Calculated properties

* B2CoNi3 (Fmm2), -2% axial strain in the [001] direction: DFT (PBEsol) a-axis lattice constant 4.210 Å, cell parameter along the b axis 6.996 Å, length of lattice vector c 6.826 Å, crystal density 8.479 g cm⁻³, average distance from each atom to its closest neighbor 2.090 Å, minimum first-shell distance around Co 2.108 Å
* Ge4LaLiZn4 (P4mm), -1.5% axial strain in the [110] direction: PET-OMAD-S (machine-learned potential) V/N 19 Å3/atom
* Pt2S7SeSn2 (Cm), -3% axial strain in the [010] direction: PET-OMAD-S (machine-learned potential) E_strain 4.407 meV per atom, uniaxial normal stress (compression negative) -2.195 GPa
* SZn (F-43m), lattice parameters set to ZnSe values: PET-MAD-S 1.6 (machine-learned potential) (remark: without LO-TO splitting) highest phonon wavenumber at q = 0 (without LO–TO splitting) 212 cm⁻¹ [experiment: unstrained SZn (F-43m): highest zone-centre phonon 276.9 cm⁻¹ (inelastic neutron scattering at room temperature)]
* GeYSbS4 (I-4m2), at 1 GPa: DFT (PBEsol) (V − V_0)/V_0 -1.423 %
* Al2GePd9 (P-3m1): DFT (PBEsol) crystal density 10.47 g cm⁻³, average distance from each atom to its closest neighbor 2.701 Å, a-axis lattice constant 5.454 Å, length of lattice vector c 6.674 Å, mean distance between the palladium site and the 12 closest atoms 2.726 Å
* Ru3Ta (Pm-3m): DFT (PBEsol) formation energy per atom -0.2 eV atom⁻¹
* ordered Hf0.75Zr0.25C (Pm-3m): WC calculated energy band gap 0.0 eV
* cubic perovskite CaO3Sn: DFT (PBEsol) V/N 13 Å3/atom [experiment: volume 10.97 Å³/atom (diffraction)]
* Al3B6FeO15 (R3): r2SCAN meta-GGA net spin moment 0.2 μB per atom
* Ta2NbVO10 (Pm): r2SCAN meta-GGA (remark: doubtful) electron band mass 1.98 m0
* O2Ti (P6422): HSE03 calculated E_g (direct) 4.913 eV [experiment: O2Ti (anatase, I41/amd): smallest direct gap 3.5 eV]
* S3W (P4/nmm): PET-OMAD-S (machine-learned potential) (remark: doubtful: it relaxed to a cell whose proportions differ from the given one's by over 8%) bulk modulus K 24 GPa
* BiHf2KO6 (Pmm2): DFT (PBE) (remark: doubtful) m_h* (harmonic average over directions) 1.701 m0
* GeNiPtSi (Pm): PET-OMat-S (machine-learned potential) (remark: without LO-TO splitting) highest phonon wavenumber at q = 0 (without LO–TO splitting) 380 cm⁻¹
* Ni3ZnO4 (Pm-3n): SevenNet-0 (machine-learned potential) (remark: without LO-TO splitting) highest phonon wavenumber at q = 0 (without LO–TO splitting) 302 cm⁻¹
* B2Ga2N3P (Pmm2), under 2 GPa: rev-vdW-DF2 electron band mass 0.39 m0
* ordered Ga1.5Al0.5O3 (R3), biaxial ε_∥ = +2%, (0001) plane: LAK calculated energy band gap 3.6 eV [experiment: Ga1.5Al0.5O3 (alloy, monoclinic beta, C2/m): band gap 5.15 eV (film, XPS energy loss onset)]
* KSbSe2 (P2/c), biaxial ε_∥ = -3%, (100) plane: DFT (PBE) lowest Γ-point phonon frequency excluding acoustic modes (imaginary reported as negative) 25.04 cm⁻¹
* CN3Ti4 (C2/m), +0.8% axial strain in the [100] direction: PET-MAD-S 1.6 (machine-learned potential) E_strain 0.678 meV per atom, uniaxial normal stress (compression negative) 2.802 GPa
* anatase HfO2: DFT (PBE) (remark: doubtful: it includes the strain energy of another functional's geometry) formation energy per atom -3.6 eV atom⁻¹ [experiment: HfO2 (monoclinic, P21/c): formation enthalpy -1144.7 kJ/mol, or -3.9547 eV/atom (298 K)]
* Co2Ir2GeSi3 (Pm): SevenNet-l3i5 (machine-learned potential) formation energy per atom -0.5 eV atom⁻¹
* L10 MnPd: PW91 (remark: doubtful: it includes the strain energy of another functional's geometry) formation energy per atom -0.2 eV atom⁻¹
* CoPd (R-3m), +1% axial strain in the [0001] direction: PET-OMat-S (machine-learned potential) V/N 13 Å3/atom